Relaxed structures from a DFT study of Sr on Ge's site in GeSe2 (I-42d)

They can include metastable forms and reference structures, such as a clean host or a free molecule. Learned potentials proposed many of the starting structures, and made any amorphous part.

A periodic cell (Ge15Se32Sr, charge +1, net moment 1 μB), relaxed in DD-RSH-CAM with forces of up to 0.15 eV/Å left:
48
Lattice="-11.5864 0 0 0 -11.5864 0 -5.7932 -5.7932 9.6418" pbc="T T T"
Ge -5.6 -11.516 0.041
Ge -5.777 -5.761 0.131
Ge -0.111 -5.917 0.182
Se -10.376 -4.125 1.048
Se -10.98 -10.782 1.105
Se -6.995 -1.451 1.195
Se -4.214 -10.109 1.331
Se -1.612 -7.357 1.283
Se -7.179 -7.26 1.308
Se -4.258 -4.384 1.318
Se -1.096 -0.825 1.279
Ge -11.901 -8.984 2.428
Ge -5.743 -8.717 2.483
Ge -5.621 -2.845 2.478
Ge -11.57 -2.616 2.473
Se -10.194 -7.596 3.253
Se -9.928 -12.925 3.546
Se -7.164 -10.253 3.601
Se -7.141 -4.27 3.591
Se -13.034 -4.066 3.583
Se -4.314 -12.952 3.731
Se -4.409 -7.253 3.781
Se -13.246 -10.185 3.911
Ge -8.795 -8.899 4.617
Ge -8.622 -2.877 4.747
Ge -14.475 -14.347 4.951
Ge -14.498 -8.569 5.033
Se -7.55 -7.099 5.535
Se -12.878 -7.072 5.822
Se -10.21 -4.203 5.853
Se -10.21 -10.149 6.031
Se -7.277 -13.041 6.068
Se -4.17 -4.35 6.136
Se -13.087 -12.928 6.218
Se -4.359 -10.019 6.287
Ge -8.793 -5.665 7
Ge -8.854 -11.706 7.172
Ge -14.133 -5.676 7.269
Ge -14.512 -11.515 7.476
Se -6.869 -16.323 7.988
Sr -6.085 -7.875 8.072
Se -12.631 -15.812 8.364
Se -9.931 -7.138 8.438
Se -10.281 -13.04 8.455
Se -15.965 -13.012 8.595
Se -7.524 -10.426 8.663
Se -13.056 -10.094 8.661
Se -15.096 -6.95 8.854

A periodic cell (Ge15Se32Sr), relaxed in DD-RSH-CAM:
48
Lattice="-11.5864 0 0 0 -11.5864 0 -5.7932 -5.7932 9.6418" pbc="T T T"
Ge -5.6 -11.569 0.014
Ge -11.685 -5.863 0.188
Ge -5.772 -5.772 0.151
Se -10.862 -10.785 1.144
Se -10.345 -4.118 1.097
Se -6.999 -1.452 1.24
Se -1.023 -0.775 1.243
Se -4.219 -10.124 1.288
Se -1.584 -7.35 1.254
Se -7.185 -7.279 1.302
Se -4.265 -4.399 1.353
Ge -11.869 -8.994 2.383
Ge -5.764 -8.775 2.46
Ge -5.617 -2.84 2.516
Ge -11.554 -2.566 2.471
Se -10.205 -7.596 3.251
Se -7.234 -10.293 3.541
Se -9.885 -12.93 3.56
Se -13.006 -4.039 3.57
Se -7.111 -4.27 3.651
Se -4.275 -12.959 3.752
Se -4.445 -7.305 3.765
Se -13.233 -10.19 3.864
Ge -8.791 -8.894 4.609
Ge -8.643 -2.904 4.796
Ge -14.435 -14.36 4.978
Ge -14.488 -8.581 5.002
Se -7.583 -7.088 5.5
Se -12.894 -7.035 5.746
Se -10.258 -4.261 5.792
Se -10.193 -10.147 6.041
Se -7.287 -13.075 6.12
Se -13.056 -12.918 6.245
Se -4.164 -4.287 6.196
Se -4.337 -10.007 6.285
Ge -8.833 -5.665 7.032
Ge -8.827 -11.68 7.198
Ge -14.147 -5.691 7.257
Ge -14.499 -11.501 7.479
Sr -6.136 -7.684 8.048
Se -7.091 -16.323 8.103
Se -10.087 -7.219 8.325
Se -12.659 -15.839 8.39
Se -10.242 -13.028 8.485
Se -15.963 -12.978 8.606
Se -7.464 -10.35 8.626
Se -13.043 -10.093 8.685
Se -15.055 -7.082 8.786

A periodic cell (Ge15Se32Sr, charge -1, net moment 1 μB), relaxed in DD-RSH-CAM:
48
Lattice="-11.5864 0 0 0 -11.5864 0 -5.7932 -5.7932 9.6418" pbc="T T T"
Ge -5.583 -11.569 0.029
Ge -0.069 -5.861 0.097
Ge -5.736 -5.776 0.075
Se -10.671 -10.536 1.098
Se -10.398 -4.125 1.091
Se -4.182 -10.121 1.275
Se -7.126 -7.272 1.263
Se -1.518 -7.258 1.285
Se -4.244 -4.367 1.258
Se -6.993 -1.421 1.275
Se -1.38 -1.005 1.578
Ge -11.687 -8.877 2.329
Ge -5.707 -8.751 2.447
Ge -5.635 -2.893 2.483
Ge -11.74 -2.712 2.494
Se -10.164 -7.411 3.39
Se -10.008 -13.016 3.462
Se -7.22 -10.211 3.541
Se -7.169 -4.319 3.563
Se -4.39 -7.285 3.746
Se -13.036 -4.248 3.714
Se -4.336 -13.071 3.827
Se -13.124 -10.102 3.753
Ge -8.731 -8.779 4.639
Ge -8.68 -2.902 4.696
Ge -14.461 -14.479 5.012
Ge -14.43 -8.597 4.961
Se -7.468 -7.077 5.669
Se -10.261 -4.28 5.735
Se -12.888 -7.082 5.841
Se -7.298 -13.062 5.982
Se -10.162 -10.118 5.975
Se -13.046 -12.988 6.186
Se -4.288 -10.045 6.196
Se -4.204 -4.348 6.29
Ge -8.828 -5.589 7.043
Ge -8.804 -11.668 7.108
Ge -14.203 -5.779 7.332
Ge -14.473 -11.531 7.387
Se -7.227 -16.155 8.24
Se -10.087 -7.19 8.291
Se -12.71 -15.884 8.426
Se -10.178 -13.027 8.434
Se -7.35 -10.35 8.432
Sr -6.366 -7.448 8.477
Se -15.916 -12.999 8.559
Se -13.026 -10.12 8.614
Se -15.125 -7.232 8.784

A periodic cell (Ge15Se32Sr, charge -2), relaxed in DD-RSH-CAM:
48
Lattice="-11.5864 0 0 0 -11.5864 0 -5.7932 -5.7932 9.6418" pbc="T T T"
Ge -5.789 -11.583 0.05
Se -4.361 -4.309 1.148
Se -7.212 -7.275 1.166
Se -10.293 -4.354 1.242
Se -1.838 -1.802 1.226
Se -4.395 -10.158 1.315
Se -9.736 -9.754 1.289
Se -1.312 -7.273 1.252
Se -7.191 -1.459 1.268
Ge -11.287 -8.586 2.432
Ge -11.906 -3 2.384
Ge -5.789 -2.938 2.438
Ge -5.792 -8.649 2.461
Se -10.337 -13.094 3.397
Se -12.841 -10.088 3.468
Se -4.226 -7.265 3.548
Se -7.348 -4.323 3.534
Se -4.453 -13.192 3.842
Se -10.083 -7.102 3.835
Se -13.114 -4.473 3.796
Se -7.139 -9.983 3.856
Ge -8.832 -2.836 4.646
Ge -14.341 -8.741 4.689
Ge -8.642 -8.547 4.979
Ge -14.547 -3.045 4.971
Se -7.395 -12.918 5.764
Se -4.208 -10.225 5.818
Se -12.881 -7.294 5.812
Se -10.282 -4.257 5.804
Se -13.065 -13.148 6.084
Se -10.12 -10.023 6.111
Se -7.304 -7.033 6.2
Se -4.284 -4.564 6.213
Ge -14.455 -11.597 7.187
Ge -8.734 -11.603 7.18
Ge -14.345 -6.098 7.237
Ge -8.806 -5.459 7.214
Se -13.028 -16.067 8.398
Se -7.644 -15.489 8.357
Se -15.93 -13.001 8.361
Se -7.238 -10.221 8.355
Se -15.494 -7.631 8.427
Se -10.12 -7.074 8.389
Se -10.101 -13.027 8.479
Se -13.067 -10.179 8.466
Sr -5.788 -17.341 9.591
Ge -11.58 -11.592 9.635
Ge -5.798 -11.613 9.604

A periodic cell (Ge15Se32Sr, charge -1, net moment 1 μB), relaxed in DD-RSH-CAM:
48
Lattice="-11.5864 0 0 0 -11.5864 0 -5.7932 -5.7932 9.6418" pbc="T T T"
Sr -11.727 -11.546 0.402
Se -7.228 -7.3 1.096
Se -4.391 -4.391 1.087
Se -4.416 -10.137 1.247
Se -10.262 -4.319 1.209
Se -7.177 -1.448 1.21
Se -9.746 -9.662 1.3
Se -1.32 -7.201 1.268
Se -1.982 -2.113 1.375
Ge -5.754 -2.93 2.332
Ge -5.799 -8.632 2.421
Ge -11.292 -8.499 2.461
Ge -11.837 -3.173 2.548
Se -10.368 -13.119 3.449
Se -4.092 -13.225 3.502
Se -12.81 -10.046 3.505
Se -4.23 -7.25 3.513
Se -7.232 -4.264 3.581
Se -7.165 -9.96 3.796
Se -10.129 -7.025 3.888
Se -13.021 -4.643 3.943
Ge -8.751 -14.387 4.682
Ge -2.83 -8.756 4.692
Ge -8.636 -8.497 4.938
Ge -14.457 -3.113 4.978
Se -7.323 -12.867 5.767
Se -4.279 -10.269 5.782
Se -13.019 -7.334 5.929
Se -10.169 -4.223 5.864
Se -13.054 -13.115 6.038
Se -10.091 -10.004 6.064
Se -7.258 -7.067 6.192
Se -4.347 -4.463 6.191
Ge -14.49 -11.607 7.151
Ge -8.688 -11.525 7.17
Ge -8.696 -5.476 7.244
Ge -14.495 -6.054 7.286
Se -7.157 -10.156 8.338
Se -13.069 -16.051 8.357
Se -7.467 -15.541 8.361
Se -15.933 -13.026 8.352
Se -10.051 -13.005 8.408
Se -13.087 -10.181 8.401
Se -10.08 -7.072 8.379
Se -15.742 -7.512 8.478
Ge -11.613 -11.63 9.544
Ge -11.589 -17.356 9.615
Ge -5.774 -11.612 9.588

A periodic cell (Ge15Se32Sr, charge -1, atomic moments summing to 0.6 μB), relaxed in r2SCAN+rVV10:
48
Lattice="-11.5864 0 0 0 -11.5864 0 -5.7932 -5.7932 9.6418" pbc="T T T"
Ge -5.968 -11.59 0.022
Ge -5.869 -5.827 0.075
Ge -11.533 -5.707 0.1
Se -1.224 -7.46 1.084
Se -0.991 -1.081 1.059
Se -7.382 -7.253 1.25
Se -7.403 -1.451 1.248
Se -4.565 -10.135 1.268
Se -10.071 -4.34 1.316
Se -4.465 -4.343 1.277
Se -10.217 -10.605 1.627
Ge -11.499 -2.674 2.316
Ge -5.891 -2.838 2.444
Ge -11.464 -8.882 2.504
Ge -5.974 -8.713 2.498
Se -12.978 -4.182 3.404
Se -4.382 -12.949 3.533
Se -13.21 -10.172 3.475
Se -4.476 -7.243 3.596
Se -10.001 -13.04 3.729
Se -10.121 -7.334 3.691
Se -7.188 -4.328 3.749
Se -7.305 -10.171 3.808
Ge -2.85 -2.804 4.635
Ge -2.934 -8.67 4.714
Ge -8.716 -8.713 4.999
Ge -8.753 -2.996 4.952
Se -12.892 -7.303 5.738
Se -4.118 -4.513 5.676
Se -10.29 -4.545 5.822
Se -13 -13.043 5.97
Se -4.315 -10.107 6.013
Se -7.294 -13.138 6.18
Se -10.158 -10.177 6.203
Se -7.337 -7.251 6.242
Ge -14.365 -11.487 7.115
Ge -14.333 -6.002 7.052
Ge -8.929 -5.807 7.32
Ge -8.706 -11.643 7.386
Se -15.96 -7.036 8.222
Se -13.092 -15.96 8.306
Se -12.971 -10.117 8.425
Sr -5.148 -15.692 8.507
Se -15.792 -12.816 8.466
Se -7.247 -10.137 8.532
Se -10.39 -7.299 8.467
Se -10.12 -13.075 8.646
Se -8.006 -15.88 8.725
